crystal  symmetry  system  theory  remark  result  observed
Lu2S2Te  Immm  -  GGA-PBEsol  doubtful  mean lattice thermal conductivity at 300 K 3.429 W/(m K); mean lattice thermal conductivity at 300 K with a single isotope of each element 3.449 W/(m K)  -
kesterite-type Cu2ZnSnSe4  -  -  PET-MAD-S 1.6 (machine-learned potential)  -  mean lattice thermal conductivity at 300 K 5.508 W/(m K); lattice thermal conductivity across the c axis at 300 K 5.443 W/(m K); lattice thermal conductivity along the c axis at 300 K 5.638 W/(m K); mean lattice thermal conductivity at 300 K with a single isotope of each element 5.561 W/(m K)  thermal conductivity = 3.75 W/(m K) (at slightly above 300 K, on a pressed powder), thermal conductivity = 3.3 W/(m K) (300 K), thermal conductivity = 3.2 W/(m K)
GaAl2N3  Immm  at 2 GPa  PET-OMat-S+D3(BJ) (machine-learned potential)  -  mean lattice thermal conductivity at 300 K 28.01 W/(m K); mean lattice thermal conductivity at 300 K with a single isotope of each element 28.24 W/(m K)  -
wurtzite MgTe  -  -  GGA-PBEsol  -  mean lattice thermal conductivity at 300 K 8.193 W/(m K); lattice thermal conductivity across the c axis at 300 K 7.778 W/(m K); lattice thermal conductivity along the c axis at 300 K 9.022 W/(m K); mean lattice thermal conductivity at 300 K with a single isotope of each element 8.416 W/(m K)  -
MgPbSe2  P-3m1  -  PET-OMAD-S (machine-learned potential)  doubtful  mean lattice thermal conductivity at 300 K 1.669 W/(m K); lattice thermal conductivity across the c axis at 300 K 1.608 W/(m K); lattice thermal conductivity along the c axis at 300 K 1.791 W/(m K); mean lattice thermal conductivity at 300 K with a single isotope of each element 1.682 W/(m K)  -
InVO4  Cmcm  -  PET-MAD-S 1.6 (machine-learned potential)  -  mean lattice thermal conductivity at 300 K 12.02 W/(m K); mean lattice thermal conductivity at 300 K with a single isotope of each element 12.04 W/(m K)  -
Sc2Se3  C2/c  -  PET-MAD-S 1.6 (machine-learned potential)  -  mean lattice thermal conductivity at 300 K 3.725 W/(m K); mean lattice thermal conductivity at 300 K with a single isotope of each element 3.792 W/(m K)  -
ordered Sc0.5Al0.5N  R3m  under an applied pressure of 6 GPa  PET-OMAD-S (machine-learned potential)  -  mean lattice thermal conductivity at 300 K 90.24 W/(m K); lattice thermal conductivity across the c axis at 300 K 106.5 W/(m K); lattice thermal conductivity along the c axis at 300 K 57.79 W/(m K); mean lattice thermal conductivity at 300 K with a single isotope of each element 90.33 W/(m K)  -
ZnTe  F-43m  -  PET-OMat-S (machine-learned potential)  -  mean lattice thermal conductivity at 300 K 13.64 W/(m K); mean lattice thermal conductivity at 300 K with a single isotope of each element 14.04 W/(m K)  thermal conductivity = 0.18 W/(cm K) (cubic, 300 K)
monoclinic HfO2  P21/c  +3% uniaxial strain along [001]  PET-OMAD-S (machine-learned potential)  -  mean lattice thermal conductivity at 300 K 10.04 W/(m K); mean lattice thermal conductivity at 300 K with a single isotope of each element 10.07 W/(m K)  unstrained HfO2 (monoclinic, P21/c): thermal conductivity = 1.14 W/(m K)
Al2SbAs  P-4m2  -  GGA-PBEsol  -  mean lattice thermal conductivity at 300 K 37.43 W/(m K); lattice thermal conductivity across the c axis at 300 K 38.66 W/(m K); lattice thermal conductivity along the c axis at 300 K 34.98 W/(m K); mean lattice thermal conductivity at 300 K with a single isotope of each element 38.01 W/(m K)  -
ordered Hg0.4Zn0.6S  R3m  -  r2SCAN meta-GGA  doubtful  mean lattice thermal conductivity at 300 K 1.136 W/(m K); lattice thermal conductivity along the c axis at 300 K 0.322 W/(m K)  -
ordered AlAs0.4Sb0.6  I-4m2  (001)-plane biaxial strain: +1%  PET-OMAD-S+D3(BJ) (machine-learned potential)  -  mean lattice thermal conductivity at 300 K 25.05 W/(m K); lattice thermal conductivity across the c axis at 300 K 28.55 W/(m K); mean lattice thermal conductivity at 300 K with a single isotope of each element 25.36 W/(m K)  -
LuWN3  Pm  -  GGA-PBEsol  doubtful  mean lattice thermal conductivity at 300 K 16.54 W/(m K); mean lattice thermal conductivity at 300 K with a single isotope of each element 16.59 W/(m K)  -
SrAl2C2  P-3m1  +0.5% biaxial strain in the (0001) plane  PET-OMat-S (machine-learned potential)  -  mean lattice thermal conductivity at 300 K 17.18 W/(m K); lattice thermal conductivity across the c axis at 300 K 20.47 W/(m K); lattice thermal conductivity along the c axis at 300 K 10.59 W/(m K); mean lattice thermal conductivity at 300 K with a single isotope of each element 17.37 W/(m K)  -
ordered CdTe0.25S0.75  P-43m  -  PET-OMAD-S (machine-learned potential)  -  mean lattice thermal conductivity at 300 K 5.811 W/(m K); mean lattice thermal conductivity at 300 K with a single isotope of each element 5.918 W/(m K)  -
ordered Hf0.5Ti0.5O2  I4_1/amd  -  r2SCAN meta-GGA  -  mean lattice thermal conductivity at 300 K 2.338 W/(m K); lattice thermal conductivity across the c axis at 300 K 2.158 W/(m K); lattice thermal conductivity along the c axis at 300 K 2.697 W/(m K); mean lattice thermal conductivity at 300 K with a single isotope of each element 2.341 W/(m K)  -
CdS  R3m  -  PET-OMat-S+D3(BJ) (machine-learned potential)  -  mean lattice thermal conductivity at 300 K 10.13 W/(m K); lattice thermal conductivity across the c axis at 300 K 10.39 W/(m K); mean lattice thermal conductivity at 300 K with a single isotope of each element 10.60 W/(m K)  CdS (P63mc): thermal conductivity = 20 W/(m K) (300 K, approximate); CdS (greenockite, P63mc): thermal conductivity = 14 W/(m K) (in the basal plane)
MgZnO2  C2/m  at 10 GPa  PET-MAD-S 1.6 (machine-learned potential)  -  mean lattice thermal conductivity at 300 K 13.21 W/(m K); mean lattice thermal conductivity at 300 K with a single isotope of each element 13.56 W/(m K)  -
ordered Hf0.75Zr0.25Se2  P2/m  -  PET-OMat-S (machine-learned potential)  -  mean lattice thermal conductivity at 300 K 1.883 W/(m K); mean lattice thermal conductivity at 300 K with a single isotope of each element 1.898 W/(m K)  -
NaGaSiO4  I-4  -  r2SCAN meta-GGA  -  mean lattice thermal conductivity at 300 K 3.175 W/(m K); lattice thermal conductivity across the c axis at 300 K 3.042 W/(m K); lattice thermal conductivity along the c axis at 300 K 3.441 W/(m K); mean lattice thermal conductivity at 300 K with a single isotope of each element 3.178 W/(m K)  -
AlBP2  Pmn21  -  PET-OMat-S (machine-learned potential)  -  mean lattice thermal conductivity at 300 K 54.83 W/(m K); mean lattice thermal conductivity at 300 K with a single isotope of each element 55.54 W/(m K)  -
ScLiSe2  P-3m1  -  r2SCAN meta-GGA  -  mean lattice thermal conductivity at 300 K 3.380 W/(m K); lattice thermal conductivity across the c axis at 300 K 4.253 W/(m K); lattice thermal conductivity along the c axis at 300 K 1.632 W/(m K); mean lattice thermal conductivity at 300 K with a single isotope of each element 3.433 W/(m K)  -
ordered Sc0.4In0.2Al0.4N  R-3m  (0001)-plane biaxial strain: -3.6%  PET-MAD-S 1.6 (machine-learned potential)  -  mean lattice thermal conductivity at 300 K 21.90 W/(m K); lattice thermal conductivity across the c axis at 300 K 25.17 W/(m K); lattice thermal conductivity along the c axis at 300 K 15.36 W/(m K); mean lattice thermal conductivity at 300 K with a single isotope of each element 21.92 W/(m K)  -